Computed values

## YNbCo4Sn2 (I41/amd, #141)
DFT (r2SCAN) results
maximum local magnetic moment: 1.24 μB
magnetization: 0.38 T
absolute value of the spin polarization at EF: 99 %
energy advantage of parallel spin alignment over the best alternative arrangement: 100 meV per magnetic atom

## Mg3PbBi (P3m1, #156)
DFT (r2SCAN) results
net magnetization: 0.00 μB per atom

## Ba2Ta2Nb3O9 (P4/mmm)
DFT (r2SCAN) results
ρ: 8.28 g/cm³
decomposition energy (negative if stable): 23 meV/atom
E_coh per atom: 6.87 eV atom⁻¹
density of states at the Fermi level: 0.15 per eV per atom

## Cs2TaSbO6 (Imma)
DFT (r2SCAN) results
net magnetization: 0.00 μB per atom

## cryolite-type sodium hexafluorovanadate(III)
DFT (PBE) results
atomic volume: 13.1 Å^3/atom
measured: volume 12.56 Å³/atom (diffraction)

## Rb3AlO3 (C2/m, #12)
DD-r2SCANH with spin-orbit coupling results
calculated E_gap: 6.23 eV

## β-Li3PO4 (Pmn21)
G0W0@r2SCAN, before the exciton results
calculated QP gap Eg (G₀W₀, no e–h interaction): 9.90 eV

## trimolybdenum phosphide (I-42m, #121)
DFT (PBE) results
atomic volume: 14.6 Å^3/atom
measured: volume 14.46 Å³/atom (173 K, diffraction)